DFT results

magnesium ruthenium aluminum boride (MgRuAlB6) in Pbam
functional: r²SCAN
formation energy: -0.27 eV per atom

beta-In2Se3
functional: r2SCAN+rVV10
shear modulus: 21 GPa
Young's modulus: 53 GPa

terbium indium germanide (Tb2InGe2) in P4/mbm
functional: r²SCAN
remark: 4f moments left out
net magnetic moment: 0.00 μB per atom

Cs3Cu5O4 in C2/m
functional: r²SCAN
volume: 22.4 Å³ per atom
experiment: Cs3Cu5O4 (P21/c): volume 23.04 Å³/atom (diffraction)

Gd2Y2O4TeCl2 in I4/mmm
functional: r²SCAN
volume: 18.2 Å³ per atom

MgSi2B2 in P-3m1
functional: r2SCAN+rVV10
shear modulus: 103 GPa
Young's modulus: 244 GPa

hafnium sulfide (Hf2S) in P63/mmc
functional: isotropic Eliashberg theory in r2SCAN
superconducting temperature by isotropic Eliashberg theory in r2SCAN: 0.0 K

Ca2TaNbO4F2 in Ima2
functional: HSE06
calculated band gap: 2.51 eV

manganese iron titanium oxide (MnFe2TiO6) in R3
functional: r2SCAN+U with independent particles and r2SCAN+U's gap, at long wavelengths
long-wave birefringence by independent particles: 0.143
long-wave refractive index by independent particles: 2.51

bismuth oxide (Bi2O3) in Pa-3
functional: r²SCAN
volume: 18.2 Å³ per atom
experiment: Bi2O3 (P-421c): volume 16.91 Å³/atom (diffraction)

Zr2NbSe in P4/nmm
functional: r²SCAN
volume: 21.4 Å³ per atom

magnesium phosphide (Mg3P2) in Ia-3
functional: an optimally tuned hybrid (PBE-based)
calculated excess of the least direct gap over the band gap, by the optimally tuned hybrid: 0.00 eV
tuned share of exact exchange at short range: 29.4 %
spread of the Wannier function that it's tuned on: 2.84 Å²

strontium nickel aluminum oxide (SrNi7Al6O18) in P-1, temperature: 300
functional: Boltzmann equation in the hybrid HSE06
remark: without scattering by spins
mean lattice thermal conductivity at 300 K by the Boltzmann equation in HSE06: 3.78 W/(m K)
lattice thermal conductivity in its worst direction at 300 K by the Boltzmann equation in HSE06: 3.27 W/(m K)
ratio of the best direction's lattice thermal conductivity to the worst's at 300 K by the Boltzmann equation in HSE06: 1.44

α-Mg3Sb2
functional: r2SCAN+rVV10
formation energy: -0.49 eV per atom
experiment: formation enthalpy -300 kJ/mol (hexagonal, 298 K)

yttrium zirconium nitride (YZrN2) in Fd-3m
functional: r²SCAN
density: 6.57 g/cm³
energy above competing phases: -7 meV/atom
cohesive energy: 6.82 eV/atom
states at Fermi level: 0.23 per eV per atom

nickel oxide (NiO2) in Fd-3m
functional: r2SCAN+U+rVV10
shear modulus: 73 GPa
Young's modulus: 185 GPa

CrO2 in Pbca
functional: r2SCAN+U
density: 4.70 g/cm³
energy above competing phases: 66 meV/atom
states at Fermi level: 0.25 per eV per atom
experiment: CrO2 (P42/mnm): density 4.9 g/cm³

CaDy16HfSe8S19 in Cm, gap: G0W0, wavelength: 589, thickness: 500
functional: G0W0@r2SCAN
remark: 4f levels left out
calculated band gap by G0W0 to which the spectrum is moved: 1.59 eV
calculated band gap by G0W0: 1.59 eV

beta-Ga2O3
functional: HISS
calculated band gap by HISS: 5.34 eV
calculated excess of the least direct gap over the band gap by HISS: 0.00 eV
experiment: band gap 4.85 eV (β, approximate)

SrMn(CO3)2 in P-1
functional: r2SCAN+U
largest atomic moment: 4.27 μB
magnetisation: 0.00 T
lead of parallel spins over the best other order: -4 meV per magnetic atom

CaZr(BO3)2 in R-3
functional: r2SCAN, Reuss's bound at 300 K
Reuss bulk modulus at 300 K by r2SCAN: 111.1 GPa

scandium magnesium boride (ScMg3B8) in P6/mmm
functional: r²SCAN
bulk modulus: 161 GPa

Be2PN3 in Cmc21, temperature: 300, grain: 20
functional: Boltzmann equation in the hybrid HSE06
mean lattice thermal conductivity at 300 K by the Boltzmann equation in HSE06: 124.68 W/(m K)
lattice thermal conductivity in its worst direction at 300 K by the Boltzmann equation in HSE06: 104.65 W/(m K)
ratio of the best direction's lattice thermal conductivity to the worst's at 300 K by the Boltzmann equation in HSE06: 1.43
mean width of the phonons, as a share of their frequency, at 300 K by the Boltzmann equation in HSE06: 0.19 %
share of the lattice thermal conductivity that is tunnelling between modes at 300 K by the Boltzmann equation in HSE06: 0.16 %
mean lattice thermal conductivity in HSE06 at 300 K in grains of 20 nm: 22.0 W/(m K)

manganese beryllium boride (MnBeB3) in P2/m, (101)-oriented surface, NM calculation
functional: PBEsol
surface energy: 2.76 J/m²

magnesium zinc antimonide (MgZnSb4) in Pc
functional: r²SCAN
bulk modulus: 39 GPa

HfTi3Ir4Sn4 intermetallic in P-43m
functional: r²SCAN
largest atomic moment: 0.59 μB
magnetisation: 0.16 T
size of the spin polarisation at Fermi level: 41 %
lead of parallel spins over the best other order: 12 meV per magnetic atom

ScPtCd intermetallic in Cmcm, (021)-oriented surface
functional: r²SCAN
surface energy: 1.22 J/m²

MnCoSn intermetallic in Cmcm
functional: r²SCAN
net magnetic moment: 0.00 μB per atom
experiment: MnCoSn (Ni2In type, P63/mmc): saturation moment per atom 0.7 μB

Fe4CoNi intermetallic in C2/m
functional: r²SCAN
bulk modulus: 187 GPa

TaSbO4 in Cc
functional: Meep, on r2SCAN with the gap of HSE06
efficiency of a flat lens's zone at 365 nm: 86 %

lanthanum aluminum nitride (LaAl2N3) in Cmc21
functional: r²SCAN
electronic permittivity by r2SCAN: 5.68

BiCuOTe in P4/nmm
functional: r²SCAN
density: 8.83 g/cm³
energy above competing phases: 23 meV/atom
cohesive energy: 3.41 eV/atom
states at Fermi level: 0.02 per eV per atom